DFT results

Al6Ni (space group #148) by EAM (force field) -> volume per atom 15 Å3/atom
(101) AgAuZr4 surface (space group #123), film thickness 12.5 Å by optB86b-vdW (remark: doubtful: it includes the strain energy of another functional's geometry) -> surface formation energy 2.0 J/m²
Mo3S7TeV (space group #6), sulfur-site antimony (site 7 of 7), site fraction 1/14 by rVV10 -> DOS within ~0.4 eV of E_F 0.394 states/eV per atom
MgMoPd6 (space group #123) by DFT-r2SCAN -> a-axis length 3.905 Å, c-axis lattice parameter 7.866 Å
ordered W0.75Mo0.25S0.75Te1.25 (space group #1), neutral tellurium-site vacancy (site 1 of 5), 24-atom supercell, referenced to the pure elements by MACE-MPA-0 (machine-learned potential) (remark: doubtful: it includes the strain energy of another functional's geometry) -> formation energy E_f 1.3 eV
Al2Cu, (010) film, parent-cubic {110} orientation, thickness of about 8 Å, with replacement of the outermost copper by cobalt by DFT-PBEsol -> E_vac − E_F 4.3 eV
NbNi5 (space group #216), niobium-site tungsten, site fraction 1/4 by DFT-HSE06 -> substitutional energy 1.6 eV
HfZrMoN3 (space group P-6m2) by BEEF-vdW -> DOS within ~0.4 eV of E_F 0.555 states/eV per atom
ordered PtCoSi0.5Ge0.5 (space group #99), cobalt-site nickel, 6.25% Ni substitution by r2SCAN+rVV10 -> DOS within ~0.4 eV of E_F 0.504 states/eV per atom, spin polarization near the Fermi level -50.37 %, net spin magnetization integrated over the cell 11.9 Bohr magnetons, max. atomic spin moment m_s 1.399 Bohr magnetons
Mo10Ta4TiW (space group #65) by TM -> formation energy -0.1 eV/atom
Al4Co2CuNi (space group #25), cobalt-site palladium (site 2 of 2), site fraction 1/8 by N12 -> DOS within ~0.4 eV of E_F 0.416 states/eV per atom
Ag2CdGeSeTe3 (space group Cm), (010) surface, 8.8 Å film by DFT-PBEsol -> E_vac − E_VBM 5.2 eV
Ga3Hf3Ta2 (space group #162), neutral hafnium-site vacancy, 48-atom supercell, referenced to the pure elements by DFT-PBEsol -> formation energy E_f 4.3 eV
CuLa3 (space group #44) by WC -> DOS within ~0.2 eV of E_F 1.189 states/eV per atom, Fermi-surface average of v_F 2.568 10⁵ m/s
ordered Cd0.6Zn0.4Se0.2Te0.8 (space group #119) by DFT-r2SCAN -> reciprocal of the direction-averaged inverse hole effective mass 0.226 m0
Ba2AuO2Br (space group R-3m) by DFT-PBEsol -> volume per atom 26 Å3/atom
In5N2As3 (space group Cm), Si substituting for N, 1 in 6 by DFT-HSE06 -> substitutional energy 0.6 eV
(100) AsIn3SSe2 surface (space group #31), film thickness 6.2 Å by DFT-HSE06 -> E_vac − E_VBM 6.2 eV
AlCuPt2 (space group #139) by DFT-PBEsol -> volume per atom 14 Å3/atom
D022 Pd3Ta (space group #139) by DFT-r2SCAN -> a-axis length 11.68 Å, c-axis lattice parameter 8.010 Å [observed: a = 3.88, c = 7.978 Å (diffraction)]
ordered Sr0.75Ca0.25HfSb2 (space group #166) by PET-OMat-S (machine-learned potential) -> formation energy -0.7 eV/atom
Cl4F2K2Ru (space group #12) by DFT-PBEsol -> a-axis length 11.04 Å, lattice parameter b 6.946 Å, c-axis lattice parameter 6.864 Å
CoH6LiNa2, (110) film, ca. 7 Å thick, outermost hydrogen exchanged for chlorine by DFT-r2SCAN (remark: doubtful: the cell's symmetry or starting geometry may have kept it from a lower structure) -> E_vac − E_F 4.0 eV
(11-20) BaGaInPd surface (space group #160), film thickness 6.7 Å by optB88-vdW (remark: doubtful) -> DOS within ~0.2 eV of E_F 0.725 states/eV per atom